Calculated properties

Task: estimate the DFT (r2SCAN) result for C₈CoFeMg₆ (No. 2).
Answer: cell volume per atom 12 Å3/atom

Task: estimate the hybrid DFT (HSE06) result for AsB₂Sb (No. 115).
Answer: calculated band gap E_g 1.2 eV

Q: What does SCAN give for F₂TeTh (No. 59)?
A: The formation energy is -3.3 eV atom⁻¹.

Task: estimate the r2SCAN+rVV10 result for Mn4ZrFe5 (P4/mmm) (at 6 GPa).
Answer: electronic DOS in a window of about ±0.2 eV centered on the Fermi energy 0.834 states/eV per atom, spin polarization P close to the Fermi level 17.32 % and maximum spin magnetic moment on a single atom 3.057 μ_B

Task: estimate the DFT (r2SCAN) result for ordered Sn₀.₆Si₀.₄ (No. 166).
Answer: lattice parameter a 4.327 Å, lattice constant c 53.12 Å, mass per unit volume 4.769 g/cc, average nearest-neighbor distance ⟨d_NN⟩ 2.560 Å, d_min(Si–first shell) 2.349 Å and maximum first-shell bond length around silicon 2.636 Å

Task: estimate the DFT (r2SCAN) result for Al₄Ga₂P₃Sb₃ (No. 115) (-3.6% biaxial strain in the (001) plane).
Answer: energy relative to the unstrained structure 24.32 meV per atom and average in-plane stress (σ_xx + σ_yy)/2 (tensile > 0) -4.580 GPa

Q: What does optPBE-vdW give for C14H4Cl6N4 (P-1) (remark: doubtful)?
A: The directional harmonic mean hole mass ⟨1/m_h*⟩⁻¹ is 4.341 m₀.

Task: estimate the hybrid DFT (HSE06) result for layered LiNbO₂ (-2.4% uniaxial strain along [11-20]).
Answer: calculated band gap E_g 2.3 eV

Task: estimate the GAM result for FeGe₂RhSr₂ (No. 115).
Answer: electronic DOS in a window of about ±0.2 eV centered on the Fermi energy 0.782 states/eV per atom

Task: estimate the hybrid DFT (HSE06) result for ordered MgS₀.₂₅Se₀.₅Te₀.₂₅ (No. 160).
Answer: calculated band gap E_g 2.3 eV

Q: What does vdW-DF3-opt1 give for Ca3Ga2O6 (I4/mmm)?
A: The minimum optical phonon frequency ω_min at the Γ point (imaginary modes negative) is 69.59 cm-1.

Q: What does WC give for scheelite CaO₄W?
A: The cell volume per atom is 13 Å3/atom.
In the lab, CaO4W (I41/a) shows a volume of 13.03 Å³/atom (diffraction).